DFT results

| Crystal | Space group | System | Theory | Result | measured |
|---|---|---|---|---|---|
| LaBrClI | P-1, #2 | - | HSE06 hybrid DFT | calculated smallest direct gap 3.993 eV | - |
| HfSnSe4 | P-3m1, #164 | -1% biaxial strain parallel to (0001) | GW (G0W0@PBE) | calculated smallest direct gap 1.545 eV | - |
| C6H7FO3 | P1, #1 | - | DFT-LDA | calculated smallest direct gap 4.795 eV | - |
| YGaBr6 | Fm-3m, #225 | - | LAK | calculated smallest direct gap 1.573 eV | - |
| SrHfO3 | Cmcm | +2% uniaxial strain along [100], other dimensions held | HSE06 hybrid DFT | calculated smallest direct gap 4.905 eV; E(ε) − E(0) 2.561 meV per atom; uniaxial stress (tension positive) 2.153 GPa | SrHfO3 (Pnma): band gap 6.1 eV (film, spectroscopic ellipsometry) |
| Ag4AlGa3Te8 | C2, #5 | - | N12-SX | calculated smallest direct gap 1.296 eV | - |
| Ag3PS4 | I-42m, #121 | -3% biaxial strain parallel to (001) | r2SCAN meta-GGA | calculated smallest direct gap 1.758 eV | unstrained Ag3PS4 (Pmn21): optical gap 2.43 eV (at room temperature, by diffuse reflectance) |
| Al3B3N3SbP2 | P31m, #157 | ε_biax = +1.5% in the (0001) plane, all other strains zero | evGW0@PBEsol | calculated smallest direct gap 1.329 eV; median optical transition energy E_med 6.447 eV | - |